First-principles data

Crystal, Space group, Case, experiment, Functional, Remark, Top optical phonon [cm⁻¹]
MgCd3S4, R3m, -3% biaxial strain in the (10-10) plane, -, r2SCAN, without LO-TO splitting, 380
HfWCS, P-6m2, -, -, PBEsol, without LO-TO splitting, 674
ZrS3, P21/m, -1.5% axial strain in the [010] direction, unstrained ZrS3 (P21/m): highest zone-centre phonon 530 cm⁻¹ (Raman), GFN1-xTB (tight binding), doubtful: it relaxed to a cell whose proportions differ from the given one's by over 8%; without LO-TO splitting, 481
NiPt5Fe2, I4/mmm, -, -, r2SCAN, without LO-TO splitting, 228
Mg3HgZn4Te8, P3m1, -, -, PET-MAD-S 1.6 (machine-learned potential), without LO-TO splitting, 291
Bi4Se4I3Cl, Cm, -, -, r2SCAN+D3(BJ), without LO-TO splitting, 189
Na2TlInI4, P2/m, -, -, MACE-MPA-0 (machine-learned potential), without LO-TO splitting, 124
ZrCuGe2, P4/nmm, -, -, MACE-MPA-0 (machine-learned potential), without LO-TO splitting, 232